HSE06 run on Mg4IrRh3 (R-3m) finished: calculated band gap Eg = 0.00 eV
rSCAN run on alpha-gallium sesquioxide (R-3c) finished: calculated band gap Eg = 3.44 eV [measured: band gap = 5.1 eV (α, corundum)]
HSE06 run on Ti4C2O (C2/m), (001) surface, 9.2 Å film finished: calculated band gap Eg = 0.00 eV
OFR2 run on Pd-Cu-Sn compound PdCuSn (I4/mmm) finished: calculated band gap Eg = 0.00 eV
DD-r²SCANH run on Cs2KInF4 (Cm) finished: calculated band gap Eg = 5.66 eV
GW (G0W0@HSE06) run on Al2SiO5 (Cmcm) finished: calculated band gap Eg = 8.97 eV [measured: Al2SiO5 (Pnma): band gap = 9.1 eV (single crystal, XPS valence edge plus core-level electron energy loss onset)]
OFR2 run on magnesium hafnium indium nitride (MgHf4InN2) (P-6m2) finished: calculated band gap Eg = 0.00 eV
TASK run on Sc-Ir-Ga compound ScIrGa (P-62m), (10-10) slab, 6.1 Å thick film finished: calculated band gap Eg = 0.00 eV